Task: estimate the PET-MAD-S 1.6 (machine-learned potential) result for InGa4P4Sb (R3m).
Answer: volume 22.9 Å³ per atom

Task: estimate the GGA-PBEsol result for TaV3WRu (Imm2).
Answer: volume 14.2 Å³ per atom

Task: estimate the BLYP+D3(BJ) result for R-13 (Cmc2_1) (at p = 6 GPa).
Answer: volume 12.3 Å³ per atom

Q: What does BEEF-vdW give for BaSr2Ca3As6 (R32)?
A: The volume is 30.6 Å³ per atom.

Task: estimate the SevenNet-l3i5 (machine-learned potential) result for WMoIrCu (Pmmm).
Answer: volume 14.8 Å³ per atom

Q: What does rVV10 give for Mg2BrI3 (Pm) (ε_[010] = -3%, uniaxial)?
A: The volume is 32.5 Å³ per atom.

Q: What does rev-vdW-DF2 give for Ta3S2 (I4/mmm)?
A: The volume is 17.2 Å³ per atom.
In the lab, Ta3S2 (Aem2) shows a volume of 18.05 Å³/atom (diffraction).

Q: What does r2SCAN meta-GGA give for Ni2C (P-62m)?
A: The volume is 8.5 Å³ per atom.